Simulation summary

According to DFT (r2SCAN), Al₃Sc₂Y₃N₈ (Cm, monoclinic) has an average distance from the Al site to its 6 nearest neighbors of 2.281 Å.

At the MACE-MPA-0 (machine-learned potential) level, rhombohedral barium metatitanate (remark: without LO-TO splitting) shows a highest phonon wavenumber at q = 0 (without LO–TO splitting) of 540 cm⁻¹. When it is measured, the highest zone-centre phonon is 522 cm⁻¹ (single crystal, Raman scattering).

According to DFT-PBE, hexagonal close-packed aluminium ((0001)-plane biaxial strain: -2.4%, cell clamped out of plane) has a theoretical VBM–CBM gap of 0.00 eV. Experimentally, unstrained Al (Fm-3m) has a band gap of 0 eV (a metal, no gap).

According to PET-MAD-S 1.6 (machine-learned potential), Al₃GaAs₂N₆ (P3m1, trigonal) has a volume of 12.5 Å^3/atom.

According to revTPSS, NiCoTiSi₃ (R3m, rhombohedral) (+2% equibiaxial strain in (0001)) has a DOS near EF (about ±0.2 eV) of 0.466 states/eV per atom.

According to DFT-PBE, BaSrIn4Sb4 (P-3m1) has a volume of 36.0 Å^3/atom.

At the DFT-PBEsol level, Cs2PbSe3 (C2/m) (at 3 GPa) shows a mass per unit volume of 5.957 g/cm^3, an average nearest-neighbor distance of 2.853 Å, a min. Pb–1NN distance of 2.566 Å, a first-shell Pb bond distance (max.) of 2.711 Å and a relative volume variation of -17.91 %.

At the vdW-DF level, LiCaN (Pnma) (+1% biaxial strain in the (001) plane) shows an elastic strain energy of 1.298 meV atom⁻¹ and an average in-plane stress (tensile positive) of 1.381 GPa.

According to DFT-PBEsol, HfGeO4 (Pmn21) (+0.8% biaxial strain in the (001) plane) has a cell parameter a of 3.864 Å, a b lattice parameter of 6.198 Å, a unit-cell edge length c of 8.907 Å, a mass per unit volume of 4.906 g/cm^3, an average nearest-neighbor distance of 1.830 Å and a min. Hf–1NN distance of 1.919 Å.

According to PET-MAD-S 1.6 (machine-learned potential), AlGa₃N₃Sb (Pmm2, orthorhombic) (remark: doubtful: it relaxed to a cell whose proportions differ from the given one's by over 8%) has a lowest zone-center optical phonon frequency (negative if imaginary) of 46.66 cm⁻¹.

According to DFT-PBEsol, KPb2PCl2 (P-6m2) (at 6 GPa) has a volume of 24.7 Å^3/atom.

According to DFT-PBEsol, HfZr3N4 (P-3m1) (at 12 GPa) has a DOS near EF (about ±0.4 eV) of 0.248 states/eV per atom.

At the MACE-MPA-0 (machine-learned potential) level, CuAg₆Co₅ (P3m1, trigonal) (remark: without LO-TO splitting) shows a highest phonon wavenumber at q = 0 (without LO–TO splitting) of 224 cm⁻¹.

According to PBE+D3(BJ), Mg₂SbBr (R3m, rhombohedral) has a volume of 31.5 Å^3/atom.

At the DFT (r2SCAN) level, Ta6WSi7 (C2/m) shows a DOS near EF (about ±0.4 eV) of 0.335 states/eV per atom.

According to DFT-PBEsol, SnAl₂CaO₆ (R32, rhombohedral) has a formation energy per atom of -2.56 eV/atom.